crystal; symmetry; case; functional; remark; result; experimental value
Sn3Si2C3; P3m1; -; DFT-PBE; -; average DOS within approximately ±0.2 eV of the Fermi level 0.190 states/eV per atom; -
HgCdSeTe; Pmm2; -3% biaxial strain in the (010) plane; DFT (LDA); -; atomic volume 29.8 Å3/atom; -
HfVO4; P-421m; -; DFT-PBE; -; "density 7.162 g/cm3; ⟨dNN⟩ 1.955 Å; length of lattice vector a 4.713 Å; c-axis lattice parameter 6.125 Å; mean bond length between the Hf site and its 6 nearest neighbours 2.082 Å"; -
Mo2S3Te; -; sheet, -3% biaxial strain in its plane; HSE06@PBE; -; ionization potential (IP) 5.21 eV; -
Li2CuTeS3I; Cm; -; WC; -; theoretical direct band gap 1.280 eV; -
CdZn4S3Se2; R3m; -; HSE03; -; theoretical bandgap energy 2.22 eV; -
silicon(IV) oxide; Ima2; +1.5% uniaxial strain along [100]; DFT-PBEsol; -; "c-axis lattice parameter 5.135 Å; density 1.825 g/cm3; ⟨dNN⟩ 1.616 Å; distance from oxygen to the closest atom in its first coordination shell 1.610 Å; distance from O to its farthest first-shell neighbor 1.626 Å"; unstrained SiO2 (phase not stated): density 2.66 g/cm³ (298 K)
Zn5S2Se2Te; I-4m2; +3% uniaxial strain along [001], other dimensions held; DFT-PBEsol; doubtful; "average ε∞ 7.564; n∞ (orientational average) 2.750"; -
rutile zinc(II) fluoride; P42/mnm; at 2.5 GPa; hybrid DFT (HSE06); -; theoretical direct band gap 6.094 eV; ZnF2 (P42/mnm) at ambient pressure: band gap 7.0 eV
Mg2HfZrO6; P4/mmm; -; DFT (r2SCAN); -; atomic volume 13.5 Å3/atom; -
GeSb2SeTe3; -; isolated sheet; optB88-vdW; doubtful; electron affinity 4.22 eV; -
SnTeClI; Cm; -; PBE+D3; -; theoretical bandgap energy 0.00 eV; -
MgCdTe2; R3m; +1.5% biaxial strain in the (0001) plane, other dimensions held; DFT-PBEsol; -; "⟨dNN⟩ 2.819 Å; distance from tellurium to the closest atom in its first coordination shell 2.811 Å; distance from Te to its farthest first-shell neighbor 2.842 Å"; -
tetragonal lanthanum oxide fluoride; -; -; DFT-PBE; -; "minimum optical phonon frequency ω_min at the Γ point (imaginary modes negative) -59.83 cm⁻¹; average ε∞ 3.610; n∞ (orientational average) 1.900; birefringence (ne − no) -0.097"; -
CoAg; P-6m2; -2% biaxial strain in the (11-20) plane; EAM (force field); -; atomic volume 14.0 Å3/atom; -
rutile (titanium(IV) oxide); -; +1.5% shear strain between [100] and [001]; GFN1-xTB (tight binding); -; "harmonic average of the effective mass of holes over crystal directions 0.855 m_e; strain energy per atom 0.669 meV/atom; shearing stress (τ) 1.535 GPa"; unstrained TiO2 (anatase, I41/amd): hole mass 0.8 m_e (298 K)
K2InAs; P63/mmc; -; DFT-PBEsol; -; "density 3.539 g/cm3; ⟨dNN⟩ 3.231 Å; length of lattice vector a 5.275 Å; c-axis lattice parameter 10.44 Å; mean bond length between the In site and its 3 nearest neighbours 3.045 Å"; -
hcp palladium; -; -; SevenNet-l3i5 (machine-learned potential); -; atomic volume 15.5 Å3/atom; Pd (Fm-3m): volume 14.75 Å³/atom (diffraction)
WCoGe2Si2; P4/mmm; -; DFT (r2SCAN); doubtful: it includes the strain energy of another functional's geometry; heat of formation 0.07 eV per atom; -
magnesium monoxide; -; -; PBE+D3(BJ); -; theoretical bandgap energy 4.80 eV; band gap 7.8 eV (magnesia)
RuNbO4; Cmmm; -; AM05; -; "average DOS within approximately ±0.2 eV of the Fermi level 0.633 states/eV per atom; DOS spin polarization near EF -39.60 %; maximum atom-resolved spin moment 0.504 μ_B"; -
SiGe2C; P-4m2; +1.5% uniaxial strain along [100], other dimensions held; PET-MAD-S 1.6 (machine-learned potential); without LO-TO splitting; top zone-centre optical mode 576 cm⁻¹; -
tin(II) oxide; Cmc21; at 2 GPa; PBE+D3(BJ); -; "length of lattice vector a 4.595 Å; length of lattice vector b 4.965 Å; c-axis lattice parameter 11.55 Å; density 6.789 g/cm3; ⟨dNN⟩ 2.162 Å; distance from tin to the closest atom in its first coordination shell 2.162 Å"; "SnO (Cmc21): a = 5, b = 5.72, c = 11.12 Å (diffraction, on the paper's own axes); SnO (tetragonal, P4/nmm) at ambient pressure: density 6.39 g/cm³"
SnSi2; P3m1; on the lattice of GeSi2; DFT-PBE; -; average DOS within approximately ±0.2 eV of the Fermi level 0.083 states/eV per atom; -
Ta2Cu; P4/mmm; -; SevenNet-l3i5 (machine-learned potential); doubtful: it relaxed to a cell whose proportions differ from the given one's by over 8%; "G_VRH 37.12 GPa; Young's modulus E in the Hill approximation 104.3 GPa; elastic modulus C11 239.4 GPa; elastic modulus C12 135.3 GPa; elastic modulus C13 166.1 GPa; elastic modulus C33 222.3 GPa"; -
δ-molybdenum mononitride; P63mc; -3% biaxial strain in the (0001) plane; DFT-PBEsol; -; atomic volume 9.4 Å3/atom; unstrained MoN (P63mc): volume 10.01 Å³/atom (diffraction)
RuCoPtCu; P4mm; -; SevenNet-0 (machine-learned potential); -; "G_VRH 52.65 GPa; Young's modulus E in the Hill approximation 146.3 GPa; elastic modulus C11 346.4 GPa; elastic modulus C12 140.3 GPa; elastic modulus C13 190.5 GPa; elastic modulus C33 257.0 GPa"; -
zinc tin trioxide; R32; -; GLLB-SC; -; theoretical direct band gap 2.797 eV; ZnSnO3 (R-3): band gap 3.7 eV (powder, optical absorption)
CsRbSr2I6; P4/mmm; -; DFT-PBEsol; -; theoretical bandgap energy 3.44 eV; -
Mn6PtNiN2; P4/mmm; -1.2% biaxial strain in the (001) plane; DFT (LDA); -; "average DOS within approximately ±0.2 eV of the Fermi level 1.136 states/eV per atom; average in-plane stress (tensile positive) -9.733 GPa"; -
rhombohedral tetraaluminium tricarbide; -; -0.8% biaxial strain in the (0001) plane; HSE06@PBE; -; theoretical bandgap energy 2.26 eV; unstrained Al4C3 (R-3m): band gap 3.0 eV (approximate value)
CaGa2ZrO6; R32; -; MACE-MPA-0 (machine-learned potential); without LO-TO splitting; top zone-centre optical mode 698 cm⁻¹; -